DFT results

- (101) scheelite HfGeO4 surface, 8.8 Å film: GGA-PBEsol E_surf 1.70 J/m²
- rhombohedral GeSe in R3m, neutral Se vacancy, 32-atom cell, Ge-rich: MACE-MPA-0 (machine-learned potential) defect formation enthalpy ΔHf 1.21 eV
- VWTa2Ge2Si6 in I4mm, no. 107: MACE-MPA-0 (machine-learned potential) G_VRH 118.6 GPa, Hill-averaged Young's modulus 290.8 GPa, ω_max(Γ) of the simulation cell 341.9 1/cm, ΔH_mix relative to WTaGeSi3 (P4mm) and VTaGeSi3 (P4mm) -0.610 meV/atom
- rock-salt ZrC in Fm-3m: PET-MAD-S 1.6 (machine-learned potential) heat of formation -1.05 eV atom⁻¹; vs experimental value: formation enthalpy -188 kJ/mol (298 K)
- BN in P-6m2, no. 187, nanosheet, 4 layers: HSE06@PBE computed Eg (direct) 5.838 eV; vs experimental value: BN (hexagonal (h-BN), P63/mmc): smallest direct gap 6.45 eV (film, doped, 300 K, photocurrent excitation spectroscopy)
- Ti2Ru2IrRhAl2 in I4mm, no. 107, Ni_{Ir} center, 1 in 4: GGA-PBEsol average DOS within approximately ±0.4 eV of the Fermi level 0.344 states/eV per atom
- (11-20) PbGe surface in R-3m, no. 166, 6.9 Å film: LDA work function φ 4.32 eV
- (11-20) InGaTe2 surface in R-3m, no. 166, 8.5 Å film: r2SCAN+rVV10 average DOS within approximately ±0.2 eV of the Fermi level 0.354 states/eV per atom
- Mg2HfSiAs4 in I-4, no. 82: GGA-PBE (remark: doubtful: it includes the strain energy of another functional's geometry) ΔH_mix relative to MgSiAs2 (I-42d) and MgHfAs2 (I-42d) 32.38 meV/atom
- (11-20) SiC surface in P3m1, no. 156, 9.3 Å film: optB88-vdW computed bandgap 0.00 eV; vs experimental value: bulk SiC (4H, P63mc): band gap 3.26 eV (indirect)
- PbSn3O4 in P4mm, no. 99, nanosheet, 2 layers: PBE+D3(BJ) (remark: doubtful) E_vac − E_VBM 3.75 eV
- trigonal Se: PBE+D3(BJ) computed max. energy gap near EF 0.455 eV, computed gap between the highest occupied and lowest unoccupied levels 0.455 eV; vs experimental value: band gap 1.79 eV
- SrCaGaTaO6 in I-4, no. 82: SevenNet-0 (machine-learned potential) ω_max(Γ) of the simulation cell 804.5 1/cm
- In3Se2S, nanosheet: GGA-PBE (remark: doubtful) CBM depth below vacuum 4.52 eV
- CsRbNa2H4O4 in Cm, no. 8: GGA-PBE incompressibility 10 GPa
- NiAs-type IrSn in P63/mmc, (10-10) surface, 3.5 Å film: GGA-PBE average DOS within approximately ±0.2 eV of the Fermi level 1.052 states/eV per atom
- MgSn2O3 in P21/m, (010) surface, 4.0 Å film: PET-OMat-S+D3(BJ) (machine-learned potential) E_surf 0.76 J/m²
- (010) Sb4Se3Te3 surface in C2/m, no. 12, 6.2 Å film: GGA-PBEsol nearest-neighbor distance averaged over all atoms 2.743 Å, z_max − z_min of the slab's atomic positions 4.443 Å, shortest interatomic distance 2.582 Å
- (001) rutile-type ZrO2 surface, 6.5 Å film: r²SCAN CBM depth below vacuum 2.26 eV; vs experimental value: ZrO2 (phase not stated): electron affinity 2.5 eV
- Zn2SiGeP4 in I-4, no. 82: optB86b-vdW+U V/N 19.5 Å^3/atom
- WMoS2Te2 in Cm, no. 8: PET-OMAD-S+D3(BJ) (machine-learned potential) incompressibility 66 GPa
- (110) chalcopyrite AgGaS2 surface in I-42d, no. 122, 6.1 Å film: r²SCAN nearest-neighbor distance averaged over all atoms 2.283 Å, z_max − z_min of the slab's atomic positions 4.861 Å, shortest interatomic distance 2.161 Å
- (10-10) anti-NiAs-type NbN surface, 7.7 Å film: GGA-PBEsol work function φ 3.70 eV; vs experimental value: NbN (phase not stated): work function 3.92 eV
- Ge3Sn2SiN8 in Pm, no. 6: GGA-PBEsol (remark: doubtful) heat of formation -0.15 eV atom⁻¹
- (0001) Si3As3N surface in P63/m, no. 176, 9.6 Å film: GGA-PBEsol E_vac − E_VBM 5.28 eV
- PbSiGe2 in R3m, Al substituting for Si, 1 in 7: r²SCAN average DOS within approximately ±0.4 eV of the Fermi level 0.132 states/eV per atom
- SnGeSb2Te5 in Cm, (010) surface, 12.2 Å film: HSE computed Eg (direct) 0.985 eV
- (11-20) wurtzite CdTe surface in P63mc, no. 186, 6.9 Å film: optB88-vdW CBM depth below vacuum 3.86 eV; vs experimental value: CdTe (F-43m): electron affinity 4.4 eV (approximate value)
- Zr2GeSiO8 in Cmm2, no. 35, V_{O}^0 center (site 2 of 4), 24-atom cell, from the pure elements: r²SCAN (remark: doubtful: it includes the strain energy of another functional's geometry) defect formation enthalpy ΔHf 4.09 eV
- (11-20) Fe2SeTe surface in P-6m2, no. 187, 7.8 Å film: GGA-PBE computed bandgap 0.00 eV
- W2MoCrN4 in P-3m1, no. 164, vanadium incorporated on the Cr sublattice, 1 in 4: LDA (remark: doubtful) substitutional energy -1.39 eV
- MoO3-II in P21/m, N substituting for O (site 2 of 3), 1 in 24: rev-vdW-DF2 total spin magnetic moment of the cell 0.999 Bohr magnetons, maximum site-projected spin moment 0.492 Bohr magnetons